Calculated properties

- NaYAsBr [R3m, #160], -2% biaxial strain in the (0001) plane: DFT (LDA) calculated smallest direct gap 1.865 eV
- cubic GdNiSb: MACE-MPA-0 (machine-learned potential) (remark: without LO-TO splitting) maximum zone-center phonon frequency (no LO-TO splitting) 161 cm⁻¹
- ZnGePAs [R3m, #160], +1% biaxial strain in the (0001) plane: DFT (LDA) average DOS within approximately ±0.2 eV of the Fermi level 0.206 states/eV per atom, mean Fermi velocity ⟨vF⟩ 4.567 10⁵ m/s, ΔE vs. the undeformed cell 2.065 meV/atom, avg. in-plane stress (+ = tension) 1.536 GPa
- ordered Na0.5Li0.5Cl [Amm2, #38]: HSE06@PBE calculated smallest direct gap 6.405 eV
- TiWO5 [Pmn21], +1% biaxial strain in the (001) plane, other dimensions held: DFT-PBE mean nearest-neighbour distance 1.806 angstrom, minimum distance from W to its nearest neighbors 1.754 angstrom, longest W–neighbour distance in the first coordination sphere 2.225 angstrom
- 2H-silicon carbide: DFT-PBE (remark: without LO-TO splitting) maximum zone-center phonon frequency (no LO-TO splitting) 815 cm⁻¹; vs observed: SiC (3C (zinc blende), F-43m): highest zone-centre phonon 797.5 cm⁻¹ (292 K, FTIR reflectance)
- GeSc2S4 [I-4m2]: DFT-PBEsol density 3.469 g/cm³, mean nearest-neighbour distance 2.534 angstrom, length of lattice vector a 5.189 angstrom, length of lattice vector c 10.34 angstrom, average Sc-site bond length (6 nearest neighbors) 2.571 angstrom
- KBaInP2 [P-4m2, #115]: DFT (LDA) formation enthalpy -0.3 eV per atom
- bismuth arsenide (BiAs) [P63mc, #186]: DFT-PBEsol density 7.027 g/cm³, mean nearest-neighbour distance 2.787 angstrom, length of lattice vector a 4.979 angstrom, length of lattice vector c 6.250 angstrom, shortest Bi nearest-neighbor distance 2.787 angstrom
- β-gallium(II) sulfide [P63/mmc, #194], started as P63/mmc: PBE+D3(BJ) volume 22 A^3/atom; vs observed: volume 21.57 Å³/atom (diffraction)
- RhCu3Al8 [C2]: DFT-r2SCAN (remark: doubtful: it includes the strain energy of another functional's geometry) formation enthalpy -0.3 eV per atom
- MgZn3O4 [R3m]: DFT (LDA) calculated electronic band gap 1.0 eV; vs observed: Mg0.25Zn0.75O (alloy, wurtzite, P63mc): band gap 3.8 eV (film, 300 K, optical absorption)
- LuIn2GaO6 [R3, #146]: HSE06@PBE calculated smallest direct gap 3.659 eV
- PbSi7 [I-42m]: DFT-r2SCAN density 3.810 g/cm³, mean nearest-neighbour distance 2.389 angstrom, length of lattice vector a 5.608 angstrom, length of lattice vector c 11.19 angstrom, average Pb-site bond length (4 nearest neighbors) 2.614 angstrom
- BeAu [Pm-3m, #221]: DFT-PBE volume 13 A^3/atom; vs observed: BeAu (P213): volume 12.71 Å³/atom (diffraction)
- SrAg4BaO4 [C2, #5], on the lattice of SrAg4PbO4: DFT-PBE mean nearest-neighbour distance 2.135 angstrom, average Ba-site bond length (4 nearest neighbors) 2.564 angstrom